Relaxed structures from a DFT study of interstitial N in PbZrO3 (Pbam)

They can include metastable forms and reference structures, such as a clean host or a free molecule. Learned potentials proposed many of the starting structures, and made any amorphous part.

A periodic cell (NO96Pb32Zr32, atomic moments summing to 0.8 μB), relaxed in r2SCAN:
161
Lattice="0 11.8259 -8.2202 0 -11.8259 -8.2202 -11.8314 0 -8.2202" pbc="T T T"
O -8.879 0.009 -22.455
O -10.479 -1.837 -20.542
Pb -10.652 1.48 -20.504
O -10.205 4.067 -20.54
O -11.818 0.005 -18.856
O -5.912 0.014 -18.893
O -11.827 -5.913 -18.638
O -8.859 -0.013 -18.637
Zr -10.398 -7.371 -18.504
Zr -10.283 -1.47 -18.484
Zr -7.447 1.469 -18.497
Zr -10.41 4.452 -18.486
O -6.147 -2.808 -18.325
O -5.734 2.824 -18.261
O -8.682 3.094 -18.253
O -9.083 -3.115 -18.25
O -11.626 2.821 -18.206
Pb -10.572 -10.288 -16.484
Pb -7.174 -1.537 -16.485
O -4.859 -1.209 -16.475
Pb -7.648 -7.439 -16.434
O -10.043 -7.048 -16.439
O -7.703 -4.777 -16.439
Pb -10.098 -4.386 -16.432
O -10.656 -1.161 -16.436
O -7.1 1.122 -16.44
Pb -10.616 1.529 -16.428
Pb -4.717 1.507 -16.447
Pb -7.654 4.383 -16.431
O -10.041 4.782 -16.437
O -7.704 7.044 -16.437
Pb -10.093 7.444 -16.429
N -2.96 0.004 -14.913
O -11.619 -9.009 -14.637
O -8.664 -8.712 -14.614
O -9.079 -3.112 -14.615
O -3.157 -3.076 -14.598
O -6.122 -2.818 -14.64
O -11.637 2.819 -14.632
O -5.722 2.816 -14.629
O -8.675 3.093 -14.632
O -2.751 3.084 -14.59
O -9.067 8.735 -14.633
Zr -7.454 -10.356 -14.378
Zr -10.394 -7.372 -14.376
Zr -4.492 -7.376 -14.379
Zr -7.35 -4.452 -14.376
Zr -10.29 -1.47 -14.377
Zr -4.474 -1.514 -14.366
Zr -7.447 1.458 -14.379
Zr -1.439 1.514 -14.366
Zr -10.408 4.45 -14.387
Zr -4.49 4.44 -14.379
Zr -7.337 7.377 -14.387
Zr -10.298 10.368 -14.378
O -11.829 -5.917 -14.224
O -5.919 -5.913 -14.227
O -8.864 -0.009 -14.237
O -5.915 5.909 -14.243
O -8.873 -5.912 -13.991
O -2.954 -5.915 -14.014
O -5.89 0.019 -13.99
O -0.024 -0.02 -13.993
O -8.873 5.914 -14.014
O -2.963 5.92 -14.016
O -2.956 0 -13.535
Pb -4.76 -10.362 -12.34
O -7.242 -9.981 -12.329
O -4.277 -7.745 -12.325
Pb -7.709 -7.392 -12.314
Pb -1.799 -7.385 -12.331
Pb -4.129 -4.459 -12.313
Pb -10.035 -4.433 -12.311
O -7.539 -4.068 -12.32
O -1.626 -4.1 -12.322
O -4.693 -1.925 -12.292
O -10.505 -1.844 -12.328
Pb -7.093 -1.478 -12.283
Pb -10.68 1.488 -12.326
O -7.268 1.837 -12.322
O -1.219 1.925 -12.292
O -10.183 4.084 -12.34
O -4.29 4.104 -12.322
Pb -7.714 4.444 -12.344
Pb -1.787 4.457 -12.32
Pb -10.031 7.381 -12.343
Pb -4.115 7.384 -12.331
O -7.562 7.742 -12.34
O -4.582 9.994 -12.333
Pb -7.063 10.338 -12.325
Pb -1.107 -1.537 -12.242
Pb -4.809 1.54 -12.245
O -8.871 -5.914 -10.654
O -8.872 5.912 -10.675
O -2.949 -5.925 -10.637
O -5.927 -0.002 -10.638
O -2.967 5.927 -10.636
O -2.956 -0.001 -10.451
O -5.904 -5.909 -10.42
O -8.885 0.011 -10.416
O -5.919 5.913 -10.415
O -0.008 5.912 -10.422
Zr -1.524 -10.36 -10.269
Zr -4.489 -7.387 -10.271
Zr -7.336 -4.451 -10.266
Zr -1.426 -4.461 -10.267
Zr -10.3 -1.468 -10.275
Zr -4.384 -1.47 -10.276
Zr -7.463 1.47 -10.264
Zr -1.531 1.471 -10.276
Zr -4.489 4.462 -10.268
Zr -7.348 7.372 -10.283
Zr -1.425 7.386 -10.271
Zr -4.389 10.361 -10.269
O -0.208 -2.807 -10.051
O -11.599 2.81 -10.107
O -2.757 -8.729 -10.031
O -9.068 -3.097 -10.034
O -3.156 -3.101 -10.032
O -6.124 -2.817 -9.986
O -5.711 2.811 -10.05
O -8.667 3.112 -10.029
O -2.762 3.099 -10.031
O -3.157 8.731 -10.027
O -0.184 9.005 -10.039
O -1.056 -10.609 -8.255
Pb -1.747 -7.45 -8.222
O -4.123 -7.067 -8.214
O -1.775 -4.78 -8.215
Pb -4.172 -4.384 -8.209
Pb -7.129 -1.529 -8.205
Pb -1.219 -1.522 -8.21
O -10.645 -1.121 -8.22
O -4.737 -1.132 -8.218
O -1.177 1.135 -8.218
O -7.089 1.16 -8.216
Pb -4.696 1.524 -8.212
Pb -1.741 4.385 -8.211
O -4.138 4.778 -8.215
O -1.788 7.064 -8.214
Pb -4.166 7.448 -8.22
Pb -1.2 10.317 -8.224
O -3.147 -3.092 -6.414
O -6.103 -2.821 -6.411
O -0.2 -2.813 -6.401
O -5.71 2.811 -6.4
O -2.762 3.098 -6.41
O -0.188 9.007 -6.413
Zr -1.421 -4.448 -6.158
Zr -4.378 -1.465 -6.161
Zr -1.535 1.467 -6.161
Zr -1.426 7.386 -6.157
O -2.958 0.003 -6.019
O 0 5.916 -6.021
O -5.915 0.005 -5.79
O 0 -0.006 -5.791
O -1.638 -4.079 -4.105
Pb -1.155 -1.463 -4.118
O -1.33 1.833 -4.113
O -0.002 -0.012 -2.452
O -2.958 0.002 -2.141

A periodic cell (NO96Pb32Zr32, charge +2, atomic moments summing to 0.8 μB), relaxed in r2SCAN:
161
Lattice="0 11.8259 -8.2202 0 -11.8259 -8.2202 -11.8314 0 -8.2202" pbc="T T T"
O -8.869 0.034 -22.451
O -10.475 -1.782 -20.547
Pb -10.631 1.498 -20.494
O -10.177 4.046 -20.547
O -5.954 -0.042 -18.876
O -11.821 -0.002 -18.818
O -8.876 0.043 -18.644
O -11.789 5.995 -18.641
Zr -10.393 -7.406 -18.486
Zr -10.251 -1.456 -18.495
Zr -7.431 1.489 -18.49
Zr -10.397 4.476 -18.504
O -9.034 -3.09 -18.265
O -6.086 -2.811 -18.259
O -11.601 2.819 -18.292
O -5.652 2.777 -18.31
O -8.659 3.12 -18.244
Pb -7.106 -1.511 -16.474
Pb -10.591 1.503 -16.457
Pb -10.589 -10.318 -16.388
Pb -7.634 -7.423 -16.426
O -10.059 -7.074 -16.442
O -7.688 -4.768 -16.44
Pb -10.051 -4.37 -16.444
O -10.615 -1.175 -16.447
O -4.714 -1.125 -16.445
O -7.054 1.164 -16.443
Pb -4.657 1.493 -16.438
Pb -7.644 4.391 -16.439
O -10.044 4.791 -16.438
O -7.707 7.034 -16.438
Pb -10.071 7.437 -16.374
Pb -1.353 -1.349 -15.942
O -11.618 -9.022 -14.612
O -8.666 -8.724 -14.636
O -9.06 -3.105 -14.632
O -3.094 -3.043 -14.646
O -6.083 -2.81 -14.637
O -5.702 2.827 -14.611
O -8.664 3.107 -14.631
O -2.743 3.134 -14.599
O -9.028 8.725 -14.611
O -11.567 2.765 -14.525
Zr -7.424 -10.345 -14.377
Zr -10.375 -7.389 -14.38
Zr -4.492 -7.371 -14.378
Zr -7.325 -4.435 -14.378
Zr -4.401 -1.457 -14.365
Zr -7.418 1.496 -14.388
Zr -1.513 1.527 -14.362
Zr -10.378 4.47 -14.391
Zr -4.495 4.454 -14.386
Zr -7.325 7.385 -14.379
Zr -10.244 10.366 -14.401
Zr -10.247 -1.441 -14.348
O -8.848 0.035 -14.268
O -2.925 -0.004 -14.325
O -11.816 -5.933 -14.222
O -5.91 -5.907 -14.238
O -5.904 5.922 -14.228
O -0.042 -0.059 -14.134
O -11.827 -0.019 -14.128
O -8.867 -5.907 -14.003
O -2.953 -5.894 -13.991
O -5.894 0.013 -14
O -8.881 5.922 -14
O -2.943 5.92 -14.021
Pb -10.65 1.617 -12.471
Pb -1.793 -7.332 -12.355
Pb -10.014 -4.427 -12.364
Pb -1.8 4.419 -12.352
Pb -4.141 7.441 -12.403
O -7.249 -9.984 -12.326
O -4.27 -7.735 -12.329
Pb -7.694 -7.38 -12.324
Pb -4.106 -4.44 -12.312
O -7.533 -4.061 -12.329
O -1.63 -4.085 -12.323
O -10.365 -1.759 -12.308
O -4.576 -1.83 -12.329
Pb -7.049 -1.451 -12.337
Pb -1.095 -1.516 -12.255
Pb -4.746 1.497 -12.322
O -1.3 1.816 -12.332
O -7.209 1.862 -12.327
O -10.169 4.03 -12.331
O -4.269 4.091 -12.328
Pb -7.687 4.467 -12.308
Pb -10.008 7.412 -12.312
O -7.524 7.733 -12.327
O -4.532 10.003 -12.328
Pb -7.074 10.392 -12.283
Pb -4.73 -10.336 -12.235
O -8.857 -5.913 -10.682
O -2.957 -5.896 -10.665
O -5.905 0.004 -10.665
O -8.887 5.914 -10.652
O -2.918 5.89 -10.652
O -3.138 -11.607 -10.404
O -0.025 -5.973 -10.427
O -5.907 -5.918 -10.416
O -2.94 0.003 -10.401
O -8.859 0.071 -10.394
O -5.907 5.905 -10.411
Zr -1.585 -10.283 -10.264
Zr -4.481 -7.36 -10.276
Zr -7.321 -4.457 -10.28
Zr -1.403 -4.458 -10.285
Zr -10.09 -1.465 -10.278
Zr -4.365 -1.458 -10.28
Zr -7.402 1.513 -10.265
Zr -1.526 1.478 -10.274
Zr -4.482 4.451 -10.274
Zr -1.517 7.309 -10.295
Zr -7.313 7.384 -10.277
Zr -4.332 10.37 -10.275
O -0.243 9.192 -10.171
O -0.172 -2.818 -10.086
O -11.552 2.682 -10.097
O -2.741 3.114 -10.051
O -2.716 -8.663 -10.046
O -9.064 -3.141 -10.027
O -3.134 -3.093 -10.029
O -6.099 -2.82 -10.023
O -5.683 2.816 -10.026
O -8.632 3.129 -10.028
O -3.196 8.671 -10.026
Pb -1.152 -1.494 -8.284
O -1.184 -10.646 -8.23
Pb -1.727 -7.388 -8.193
O -4.111 -7.037 -8.223
O -1.764 -4.771 -8.22
Pb -4.158 -4.357 -8.224
Pb -7.105 -1.51 -8.217
O -10.567 -1.213 -8.239
O -4.735 -1.126 -8.227
O -7.055 1.134 -8.219
O -1.165 1.204 -8.22
Pb -4.676 1.541 -8.206
Pb -1.737 4.389 -8.222
O -4.096 4.779 -8.219
O -1.751 7.055 -8.222
Pb -4.184 7.47 -8.187
O -6.067 -2.838 -6.427
O -0.2 -2.807 -6.351
O -5.717 2.839 -6.433
O -2.731 3.12 -6.381
O -3.117 -3.059 -6.341
O -0.122 8.955 -6.311
Zr -1.403 -4.497 -6.171
Zr -4.429 -1.445 -6.183
Zr -1.522 1.487 -6.176
Zr -1.403 7.37 -6.162
O -2.925 -0.019 -6.046
O -0.011 5.877 -6
O -5.923 -0.014 -5.785
Pb -1.409 -1.546 -4.63
O -1.642 -4.075 -4.116
O -1.266 1.72 -4.089
O -0.228 -0.398 -2.248
N -1.039 -1.502 -2.054

A periodic cell (NO96Pb32Zr32, charge +4, atomic moments summing to 0.8 μB), relaxed in r2SCAN with forces of up to 0.14 eV/Å left:
161
Lattice="0 11.8259 -8.2202 0 -11.8259 -8.2202 -11.8314 0 -8.2202" pbc="T T T"
O -8.786 -0.102 -22.467
O -11.761 0.033 -22.183
O -10.21 4.099 -20.557
O -10.452 -1.832 -20.549
Pb -10.609 1.468 -20.377
O -5.886 0.063 -18.749
O -9.017 0.114 -18.629
Zr -10.398 -7.367 -18.502
Zr -10.316 -1.501 -18.504
O -3.09 0.066 -18.465
Zr -7.532 1.468 -18.527
Zr -10.402 4.448 -18.494
O -11.588 2.759 -18.363
O -5.735 2.809 -18.302
O -8.64 3.161 -18.317
O -11.746 -8.944 -18.189
O -8.982 -2.992 -18.153
O -6.043 -2.857 -18.124
Pb -4.637 1.226 -17.213
Pb -10.628 -10.269 -16.452
Pb -10.094 -4.443 -16.469
Pb -7.625 4.402 -16.479
Pb -10.081 7.449 -16.512
Pb -7.686 -7.402 -16.414
O -10.034 -7.055 -16.433
O -7.706 -4.819 -16.448
Pb -7.179 -1.567 -16.441
O -10.699 -1.065 -16.438
O -4.698 -0.958 -16.446
O -1.15 1.037 -16.413
O -7.032 1.246 -16.448
Pb -10.626 1.477 -16.443
O -10.024 4.72 -16.441
O -7.696 7.026 -16.437
N -4.362 2.036 -15.018
O -6.061 -2.851 -14.765
O -3.257 2.709 -14.77
O -11.806 -8.917 -14.68
O -5.433 2.726 -14.677
O -9.108 8.717 -14.677
O -8.76 -8.765 -14.627
O -9.038 -3.054 -14.644
O -3.245 -3.169 -14.534
O -0.249 -2.761 -14.549
O -11.573 2.773 -14.522
O -8.513 3.171 -14.536
Zr -7.498 -10.346 -14.405
Zr -10.454 -7.394 -14.383
Zr -4.502 -7.367 -14.375
Zr -7.346 -4.432 -14.402
Zr -10.315 -1.482 -14.397
Zr -4.401 -1.401 -14.382
Zr -7.46 1.369 -14.408
Zr -10.375 4.452 -14.396
Zr -7.412 7.428 -14.391
Zr -10.3 10.346 -14.4
O -5.844 -5.837 -14.272
O -8.967 0.087 -14.254
Zr -1.397 1.337 -14.345
Zr -4.45 4.762 -14.319
O -11.74 -5.806 -14.248
O -2.793 -0.176 -14.201
O -11.828 5.894 -14.239
O -5.973 5.972 -14.166
O -2.927 -5.94 -14.076
O -8.851 -5.923 -14.016
O -5.981 -0.064 -13.989
O -2.866 5.885 -14.023
O -8.905 5.956 -13.974
Pb -4.772 -10.291 -12.519
Pb -1.782 -7.356 -12.462
Pb -4.146 -4.329 -12.519
Pb -7.158 10.364 -12.541
Pb -10.04 -4.482 -12.391
Pb -1.178 -1.533 -12.393
Pb -10.672 1.492 -12.44
O -7.211 1.848 -12.354
O -1.427 1.861 -12.353
O -4.314 4.08 -12.364
Pb -7.724 4.374 -12.367
Pb -10.077 7.344 -12.363
O -7.287 -10.043 -12.337
O -4.249 -7.692 -12.308
Pb -7.742 -7.367 -12.324
O -1.654 -4.167 -12.326
O -7.503 -4.076 -12.344
O -4.625 -1.867 -12.339
O -10.525 -1.807 -12.338
Pb -7.104 -1.461 -12.286
O -10.199 4.089 -12.321
Pb -4.055 7.478 -12.277
O -7.606 7.84 -12.322
O -4.607 10.021 -12.334
Pb -1.693 4.432 -12.085
Pb -4.704 1.484 -12.048
O -8.924 -5.864 -10.662
O -0.064 -0.017 -10.675
O -5.971 -0.047 -10.628
O -2.976 5.921 -10.643
O -8.941 5.993 -10.623
O -2.807 -6.117 -10.43
O -5.968 -5.959 -10.392
O -8.911 0.038 -10.418
O -3.064 0.074 -10.419
O -0.084 5.818 -10.445
O -5.945 5.915 -10.412
Zr -1.485 -10.354 -10.27
Zr -4.5 -7.335 -10.264
O -0.007 -5.92 -10.301
Zr -7.341 -4.433 -10.291
Zr -1.42 -4.428 -10.294
Zr -10.308 -1.463 -10.283
Zr -4.398 -1.494 -10.282
Zr -1.546 1.446 -10.29
Zr -7.491 1.483 -10.298
Zr -4.514 4.483 -10.305
Zr -7.373 7.381 -10.297
Zr -1.404 7.389 -10.261
Zr -4.432 10.231 -10.333
O -3.134 -3.102 -10.06
O -5.638 2.735 -10.123
O -8.678 3.132 -10.055
O -2.699 3.167 -10.119
O -3.13 8.723 -10.082
O -9.013 -3.038 -9.991
O -6.087 -2.837 -10.024
O -0.156 -2.841 -10.014
O -0.123 8.944 -10.032
O -2.991 -8.971 -9.791
Pb -1.736 -7.258 -8.476
Pb -4.172 -4.313 -8.265
Pb -7.168 -1.483 -8.271
Pb -1.233 10.33 -8.275
O -4.213 -7.005 -8.155
O -1.785 -4.722 -8.206
Pb -1.218 -1.51 -8.238
O -4.729 -1.17 -8.229
O -10.679 -1.123 -8.215
O -7.095 1.199 -8.237
O -1.181 1.202 -8.221
Pb -4.726 1.51 -8.201
Pb -1.777 4.4 -8.212
O -4.158 4.712 -8.228
O -1.77 7.072 -8.221
Pb -4.241 7.392 -8.166
O -3.184 -3.112 -6.363
O -0.212 -2.755 -6.401
O -2.753 3.119 -6.351
O -6.207 -2.721 -6.331
O -5.728 2.808 -6.31
Zr -1.385 -4.422 -6.165
Zr -4.382 -1.453 -6.196
Zr -1.546 1.472 -6.156
Zr -1.408 7.376 -6.198
O -2.976 0.019 -6.024
O -5.899 0.034 -5.837
O -0.031 0.007 -5.773
Pb -1.144 -1.461 -4.153
O -1.63 -4.076 -4.109
O -1.38 1.834 -4.08
O -0.086 -0.054 -2.386

A periodic cell (NO48Pb16Zr16, charge -3), relaxed in r2SCAN:
81
Lattice="-5.9157 0 8.2202 5.9157 0 8.2202 0 11.8259 0" pbc="T T T"
O 0.212 2.78 1.895
Zr 1.408 4.41 2.062
O -0.062 5.852 2.139
Zr 1.485 10.325 2.095
O -0.268 9.154 2.259
O 0.053 0.06 2.413
Pb -1.815 4.433 4.022
Pb 1.135 1.416 4.092
O -1.344 1.785 4.116
O 1.608 4.056 4.088
Pb 1.833 7.348 4.144
O -1.753 7.738 4.096
Pb -1.383 10.125 4.056
O 1.702 10.095 4.146
O 2.912 5.889 5.676
O 0.068 0.046 5.834
O -2.97 5.907 5.85
O 0.018 5.918 5.974
Zr -1.536 1.417 6.143
Zr -1.421 7.353 6.149
O 2.996 11.792 6.147
Zr 4.392 1.441 6.172
Zr 1.404 4.411 6.159
O -0.236 9.057 6.206
Zr 1.506 10.365 6.176
O -2.956 11.807 6.18
O 3.154 3.106 6.271
O 0.146 2.814 6.368
O -2.771 3.051 6.432
Zr 4.473 7.357 6.432
O -3.16 8.725 6.451
O 2.773 8.729 6.521
O -1.152 1.141 8.227
O 4.752 1.218 8.224
Pb -4.696 1.465 8.227
Pb 1.167 1.544 8.226
Pb -1.764 4.281 8.222
Pb 4.206 4.348 8.224
O 1.606 4.495 8.226
O -4.152 4.631 8.225
N 3.639 6.509 8.224
O -1.563 7.159 8.226
Pb -4.131 7.357 8.224
Pb 1.623 7.386 8.225
O 5.457 8.068 8.224
Pb 4.693 10.24 8.227
Pb -1.279 10.253 8.213
O -4.781 10.612 8.225
O 1.082 10.648 8.224
O 2.782 8.739 9.921
O -2.762 3.059 10.019
Zr 4.471 7.356 10.015
O -3.152 8.733 9.998
O 0.161 2.801 10.089
O 3.165 3.12 10.181
O -2.979 -0.001 10.28
Zr -1.539 1.415 10.306
Zr 4.387 1.439 10.275
Zr 1.401 4.416 10.291
Zr -1.422 7.357 10.303
O -0.225 9.049 10.252
Zr 1.5 10.36 10.274
O 2.978 11.809 10.295
O 0.003 5.905 10.481
O 0.06 0.039 10.622
O -2.976 5.911 10.604
O 2.903 5.898 10.773
Pb 1.135 1.419 12.339
O -1.342 1.785 12.332
Pb 1.833 7.349 12.321
O 1.714 10.094 12.303
O 1.611 4.057 12.361
Pb -1.812 4.434 12.417
O -1.755 7.739 12.356
Pb -1.386 10.129 12.396
O 0.064 0.065 14.03
O -0.271 9.159 14.187
O -0.052 5.861 14.307
Zr 1.408 4.407 14.388
Zr 1.486 10.329 14.353
O 0.203 2.787 14.556

A periodic cell (NO48Pb16Zr16, charge -3), relaxed in r2SCAN with forces of up to 0.12 eV/Å left:
81
Lattice="-5.9157 0 8.2202 5.9157 0 8.2202 0 11.8259 0" pbc="T T T"
O 0.059 2.921 1.726
Zr -1.418 7.4 2.032
Zr 1.404 4.477 2.052
O -0.132 8.973 2.11
O 0.02 5.952 2.221
O 0.202 0.128 2.303
Pb 1.259 1.547 4.097
O -1.589 1.661 4.099
O 1.633 4.233 4.099
Pb -1.82 4.465 4.105
O -1.768 7.802 4.099
O 1.745 10.046 4.098
Pb -1.567 10.276 4.104
Pb 1.723 7.604 4.152
O -2.908 5.866 5.744
O 0.196 0.122 5.894
O 3.055 5.772 6.011
O 0.022 5.954 5.969
Zr 1.407 4.474 6.15
O -0.12 8.962 6.076
Zr -1.518 1.463 6.167
Zr -1.425 7.399 6.167
Zr 1.454 10.368 6.204
O -2.759 11.627 6.205
O 2.719 8.593 6.328
O -2.877 2.965 6.44
O 3.041 2.95 6.39
O -3.145 8.682 6.427
O 3.24 11.44 6.387
O 0.066 2.917 6.472
Pb 4.17 4.276 8.059
O -1.186 1.082 8.247
O 4.732 1.077 8.173
Pb -4.776 1.546 8.195
Pb 1.135 1.554 8.238
O -4.193 4.774 8.192
O 1.726 4.781 8.226
O -1.694 7.097 8.196
O 4.211 7.109 8.221
Pb -4.142 7.443 8.228
Pb 1.77 7.442 8.194
O -4.696 10.499 8.184
O 1.239 10.481 8.235
Pb -1.533 10.567 8.243
Pb 4.388 10.569 8.187
Pb -1.754 4.29 8.372
O 0.064 2.961 9.838
O -2.882 2.942 10.031
O 3.038 2.963 9.966
O 2.752 8.661 10.014
O -2.681 11.448 10.027
O -3.185 8.609 10.057
O -0.134 8.962 10.223
Zr -4.46 10.358 10.218
O 3.161 11.62 10.213
Zr 4.398 1.46 10.258
Zr 1.429 4.425 10.253
Zr -1.422 7.401 10.256
Zr 1.445 10.312 10.282
O -2.846 5.756 10.388
Zr -1.52 1.478 10.546
O 0.046 5.923 10.472
O 0.176 0.119 10.635
O 3.011 5.863 10.679
N -2.535 0.853 12.32
Pb 1.412 1.421 12.322
O -0.621 2.352 12.32
O 1.717 4.033 12.319
Pb -1.731 4.69 12.32
Pb 1.784 7.38 12.3
O -1.761 7.454 12.318
O 1.875 10.067 12.321
Pb -1.76 10.53 12.324
O 0.17 0.113 13.993
Zr -1.516 1.477 14.095
O 0.03 5.908 14.166
Zr 1.427 4.42 14.387
Zr -1.412 7.396 14.385
O -0.125 8.954 14.419
Zr 1.446 10.312 14.361
O 0.066 2.953 14.801

A periodic cell (NO48Pb16Zr16, charge -1), relaxed in r2SCAN with forces of up to 0.30 eV/Å left:
81
Lattice="-5.9157 0 8.2202 5.9157 0 8.2202 0 11.8259 0" pbc="T T T"
O 0.155 2.873 1.78
O -0.17 8.979 1.8
Zr 1.409 4.456 2.041
Zr -1.431 7.386 2.022
O -0.012 5.92 2.18
O -0.002 11.821 2.402
Pb 1.231 1.45 4.122
O -1.485 1.815 4.082
O 1.656 4.149 4.089
Pb -1.814 4.432 4.063
Pb 1.797 7.373 4.096
O -1.65 7.781 4.082
O 1.213 9.88 4.058
Pb -1.169 10.325 4.08
N 2.959 0.003 5.266
O -2.951 5.912 5.741
O 0.019 0.039 5.767
O 2.967 5.91 5.824
O 0.002 5.929 5.995
O -2.954 0.002 6.066
Zr -1.542 1.48 6.134
Zr 1.419 4.45 6.141
Zr -1.434 7.375 6.138
Zr -4.377 10.36 6.131
Zr 1.509 10.372 6.111
O -0.223 9.029 6.344
O 0.175 2.832 6.356
O -2.769 3.112 6.392
O 3.133 3.066 6.375
O -3.163 8.712 6.389
O 2.765 8.752 6.354
O 2.969 11.823 6.751
O -1.206 1.152 8.215
O 4.838 1.193 8.204
Pb 1.199 1.503 8.223
Pb -4.7 1.558 8.205
Pb -1.754 4.387 8.223
Pb 4.16 4.361 8.176
O -4.139 4.775 8.19
O 1.775 4.784 8.194
O -1.778 7.062 8.19
O 4.14 7.063 8.193
Pb -4.165 7.455 8.23
Pb 1.75 7.484 8.181
Pb -1.218 10.289 8.202
Pb 4.717 10.334 8.233
O 1.078 10.647 8.202
O -4.71 10.683 8.213
O 0.177 2.853 10.014
O -2.777 3.1 10.031
O 3.142 3.103 9.99
O -3.131 8.748 10.025
O 2.783 8.748 9.98
O -0.143 8.955 9.993
O 2.956 0.009 10.238
Zr 4.397 1.472 10.25
Zr 1.423 4.458 10.238
Zr -1.527 1.481 10.268
Zr -1.415 7.391 10.261
Zr -4.388 10.365 10.266
Zr 1.517 10.366 10.252
O -0.015 5.901 10.399
O -2.951 0.003 10.517
O 0.006 0.021 10.627
O -2.964 5.922 10.561
O 2.951 5.924 10.637
Pb 1.165 1.503 12.295
O -1.212 1.963 12.282
O 1.643 4.061 12.3
Pb -1.797 4.48 12.284
Pb 1.812 7.411 12.31
O -1.659 7.685 12.309
O 1.507 10.019 12.302
Pb -1.249 10.408 12.343
O -0.012 11.806 13.976
O 0.018 5.93 14.212
Zr -1.512 1.47 14.332
Zr 1.433 4.459 14.355
Zr -1.416 7.387 14.363
O 0.206 2.821 14.577
O -0.185 9.017 14.572

A periodic cell (NO48Pb16Zr16, charge -1), relaxed in r2SCAN with forces of up to 0.33 eV/Å left:
81
Lattice="-5.9157 0 8.2202 5.9157 0 8.2202 0 11.8259 0" pbc="T T T"
O 0.157 2.822 1.824
O -0.193 8.979 1.927
Zr 1.404 4.467 2.046
Zr -1.452 7.387 2.044
O -0.045 5.896 2.185
O 0.024 0.007 2.376
Pb 1.237 1.602 4.101
O -1.498 1.769 4.098
O 1.611 4.06 4.097
Pb -1.854 4.467 4.107
Pb 1.794 7.524 4.076
O -1.709 7.742 4.098
O 1.452 10.081 4.096
Pb -1.117 10.369 4.1
O 0.02 0.003 5.82
O -2.99 5.887 5.76
O 2.934 5.882 5.829
O -0.058 5.889 6.015
Zr 1.401 4.47 6.148
O -2.946 11.785 6.074
Zr -1.535 1.458 6.153
Zr 4.402 1.504 6.161
Zr -1.453 7.392 6.15
Zr 1.515 10.378 6.197
O -0.191 8.979 6.273
O 3.083 11.642 6.339
O 0.16 2.822 6.371
O -2.809 3.066 6.411
O -3.187 8.698 6.411
O 2.714 8.676 6.368
O 3.079 3.033 6.462
O -1.162 1.073 8.198
O 4.755 1.076 8.218
Pb 1.228 1.533 8.173
Pb -1.772 4.388 8.211
Pb 4.143 4.391 8.201
O -4.171 4.804 8.203
O 1.747 4.803 8.21
O 4.11 7.049 8.213
O -1.807 7.051 8.203
Pb -4.202 7.43 8.222
Pb 1.717 7.431 8.194
Pb -1.305 10.393 8.212
Pb 4.606 10.394 8.199
O -4.816 10.648 8.18
O 1.1 10.65 8.233
Pb -4.679 1.527 8.251
O 0.142 2.86 9.883
O -2.843 3.027 9.947
O 3.098 3.058 9.992
O 2.726 8.695 10.007
O -0.21 9.012 10.049
O -3.208 8.67 10.061
O -2.844 11.651 10.077
Zr -1.442 7.428 10.245
Zr -4.403 10.378 10.214
Zr -1.515 1.504 10.253
Zr 4.376 1.457 10.265
Zr 1.389 4.432 10.259
Zr 1.494 10.331 10.286
O 2.975 11.778 10.337
O -0.037 5.91 10.412
O -2.977 5.881 10.585
O 0.045 0.05 10.723
O 2.928 5.884 10.655
N -2.12 1.196 12.315
Pb 1.356 1.381 12.325
O -1.018 2.181 12.319
O 1.576 4.031 12.318
Pb -1.765 4.717 12.326
Pb 1.781 7.397 12.316
O -1.69 7.587 12.316
O 1.494 9.993 12.318
Pb -1.356 10.667 12.319
O 0.042 0.044 13.909
O -0.049 5.9 14.217
Zr 1.386 4.434 14.379
Zr -1.448 7.429 14.387
Zr 1.494 10.329 14.352
O -0.206 9.004 14.587
O 0.152 2.851 14.748

A periodic cell (NO48Pb16Zr16, charge +3), relaxed in r2SCAN with forces of up to 0.16 eV/Å left:
81
Lattice="-5.9157 0 8.2202 5.9157 0 8.2202 0 11.8259 0" pbc="T T T"
O -0.213 9.03 1.828
O 0.246 2.748 1.863
O -0.028 5.959 1.985
Zr -1.462 7.4 2.045
Zr 1.344 4.564 2.098
O -0.01 11.801 2.438
Pb -1.161 10.343 4.021
Pb 1.039 1.455 4.061
O -1.341 1.852 4.073
O 1.128 4.226 4.112
Pb 1.797 7.512 4.129
O -1.623 7.627 4.105
O 1.35 9.987 4.083
Pb -1.765 4.46 4.17
O -0.044 11.778 5.736
O 2.971 5.845 5.828
O -3.095 0.125 5.883
O -3.001 5.913 5.953
O 2.953 0.024 6.082
Zr -1.518 1.469 6.128
Zr 1.439 4.438 6.091
Zr -1.455 7.39 6.127
Zr -4.39 10.359 6.144
O -2.73 3.12 6.231
O -0.14 5.794 6.241
Zr 4.457 7.471 6.249
Zr 1.539 10.375 6.151
Zr 4.412 1.45 6.296
O 2.753 8.701 6.256
O -0.135 8.934 6.387
O 0.162 2.788 6.477
O 3.038 2.972 6.529
O -3.089 8.815 6.465
Pb 1.438 1.619 8.047
Pb -1.579 4.55 7.983
O -1.258 0.984 8.111
Pb -1.193 10.169 8.117
O 4.799 1.112 8.234
Pb 4.082 4.5 8.248
O 1.718 4.805 8.232
O -1.794 7.046 8.223
O 4.054 7.101 8.218
Pb 1.637 7.364 8.235
Pb -4.185 7.474 8.177
O 1.191 10.635 8.212
O -4.755 10.728 8.2
Pb -4.643 1.61 8.283
O -4.113 4.437 8.269
Pb 4.714 10.329 8.299
Zr -1.284 1.227 10.041
O 0.033 2.852 9.976
O 3.043 3.011 9.974
O -0.205 8.991 10.036
O -3.193 8.685 10.067
O 2.705 8.663 10.127
Zr -1.463 7.417 10.22
Zr 4.366 1.485 10.271
Zr 1.4 4.393 10.283
Zr 1.559 10.34 10.256
Zr -4.35 10.402 10.262
O -2.95 0.049 10.391
O 0.013 5.958 10.445
O 3.029 11.751 10.418
O -2.936 5.814 10.638
O 2.955 5.867 10.569
O -2.731 2.907 10.66
O 0.021 11.776 10.737
N -2.498 2.85 11.935
O -1.644 1.904 12.223
Pb 1.744 7.362 12.182
O 1.551 4.152 12.341
O -1.594 7.526 12.341
O 1.3 9.935 12.329
Pb -1.388 5.047 12.41
Pb -1.127 10.304 12.358
Pb 1.411 1.471 12.565
O -0.077 0.017 13.858
O -0.06 5.89 14.309
Zr 1.437 4.453 14.43
O 0.216 2.727 14.475
O -0.174 9.027 14.627
